Simulation summary

formula & symmetry & case & experiment & method & remark & result \\
\hline
1T-HfS2 & P-3m1 & Ba_Hf, 1/9 substitution & undoped HfS2 (1T layered, P-3m1): band gap 2.0 eV & DSH & - & theoretical largest gap near E_F 1.335 eV; theoretical E_gap (HOMO-LUMO) 0.857 eV; net spin magnetic moment per cell 1.999 μB; maximum local spin moment 0.260 μB \\
thortveitite-type Sc2Si2O7 & - & Cu_Si, 16.7% Cu doping & - & r²SCAN & - & theoretical largest gap near E_F 3.333 eV; theoretical E_gap (HOMO-LUMO) 0.673 eV \\
cubic antiperovskite Ca3GeO & Pm-3m & - & Ca3GeO (Imma): optical gap 0.8 eV (from a Tauc plot for a direct gap, at room temperature, by diffuse reflectance, on a pressed powder) & HSE06 & - & theoretical largest gap near E_F 0.518 eV; theoretical E_gap (HOMO-LUMO) 0.518 eV \\
hexagonal SrIn2N2 & P6_3/mmc & In_Sr^{0}, 40-atom host supercell & - & HSE06 & - & theoretical largest gap near E_F 0.394 eV; theoretical E_gap (HOMO-LUMO) 0.000 eV \\
Na2HgSnSe4 & I-4 & Ag substituting for Hg, 1 in 4 & - & DD-r2SCANH & doubtful & theoretical largest gap near E_F 1.194 eV \\
Pb5Cd2Se2Te5 & Cm & Sb substituting for Te (site 2 of 5), 1 in 15 & - & N12 & - & theoretical largest gap near E_F 0.200 eV; theoretical E_gap (HOMO-LUMO) 0.000 eV \\
orthorhombic ZnInNO & Pmc2_1 & V_O^{0}, 32-atom host supercell & - & HISS & - & theoretical largest gap near E_F 2.096 eV; theoretical E_gap (HOMO-LUMO) 2.096 eV \\
tetragonal Hg3ZnSe4 & I-42m & V_Hg^{0} (site 2 of 2), 32-atom host supercell & - & mTASK & - & theoretical largest gap near E_F 0.876 eV; theoretical E_gap (HOMO-LUMO) 0.000 eV \\
rhombohedral Zn8SSe7 & R3m & - & - & HSE06 & - & theoretical largest gap near E_F 2.445 eV; theoretical E_gap (HOMO-LUMO) 2.445 eV \\
monoclinic PbAt2 & C2/m & Br_At, 1/24 substitution & - & rVV10 & - & theoretical largest gap near E_F 1.344 eV; theoretical E_gap (HOMO-LUMO) 1.344 eV \\
SrLaCuTe3 & Cmcm & - & - & LDA & - & theoretical largest gap near E_F 0.812 eV; theoretical E_gap (HOMO-LUMO) 0.812 eV \\
Rb2MgCl2Br2 & I4/mmm & neutral Br vacancy, 35-atom cell & - & HSE06 & - & theoretical largest gap near E_F 3.979 eV; theoretical E_gap (HOMO-LUMO) 0.870 eV; net spin magnetic moment per cell 1 μB; maximum local spin moment 0.068 μB \\
scheelite-type SrMoO4 & - & Cd_Sr, 1/4 substitution & - & HSE06 & - & theoretical largest gap near E_F 4.746 eV; theoretical E_gap (HOMO-LUMO) 4.746 eV \\
orthorhombic Ba2TiSnO6 & Pmm2 & P_O (site 1 of 5), 1/24 substitution & - & PBEsol & - & theoretical largest gap near E_F 0.274 eV; theoretical E_gap (HOMO-LUMO) 0.274 eV \\
geikielite (MgTiO3) & - & Cd_Ti, 12.5% Cd doping & undoped MgTiO3 (geikielite, R-3): band gap 3.7 eV & HLE17 & - & theoretical largest gap near E_F 2.510 eV; theoretical E_gap (HOMO-LUMO) 0.910 eV \\
monoclinic Mg2Cd5STe6 & Cm & - & - & HSE06 & - & theoretical largest gap near E_F 1.744 eV; theoretical E_gap (HOMO-LUMO) 1.744 eV \\
tetragonal MgTl2SnTe4 & I-42m & Al_Sn, 1/4 substitution & - & r²SCAN & - & theoretical largest gap near E_F 0.881 eV; theoretical E_gap (HOMO-LUMO) 0.000 eV \\
rhombohedral Ag3VSSe3 & R3m & Cl_S, 1/4 substitution & - & WC & doubtful & theoretical largest gap near E_F 0.238 eV \\
triclinic La2ScFeO6 & P-1 & Li_i^{0}, 30-atom host supercell & - & HISS & not the ground state; doubtful & theoretical largest gap near E_F 1.579 eV \\
monoclinic Sr2ZnNSb & P2_1/m & Al_Zn, 1/8 substitution & - & PBEsol & - & theoretical largest gap near E_F 0.290 eV; theoretical E_gap (HOMO-LUMO) 0.000 eV \\
orthorhombic IrAsTe & Pmn2_1 & Ir_Te^{0}, 24-atom host supercell & - & M08-HX & doubtful: the run may have ended in a false, metastable or unconverged electronic or spin state & theoretical largest gap near E_F 1.642 eV; theoretical E_gap (HOMO-LUMO) 0.000 eV; net spin magnetic moment per cell 0.250 μB; maximum local spin moment 0.188 μB \\
ilmenite-type CaSnO3 & - & - & band gap 4.4 eV (powder, optical absorption) & HISS & - & theoretical largest gap near E_F 5.995 eV; theoretical E_gap (HOMO-LUMO) 5.995 eV \\
monoclinic Ga3AlBAs5 & Cm & Sn_Ga (site 2 of 3), 1/15 substitution & - & MGGAC & - & theoretical largest gap near E_F 1.349 eV; theoretical E_gap (HOMO-LUMO) 0.000 eV \\
monoclinic ScGa4Al3N8 & Cm & - & - & r2SCAN+D3(BJ) & - & theoretical largest gap near E_F 3.267 eV; theoretical E_gap (HOMO-LUMO) 3.267 eV \\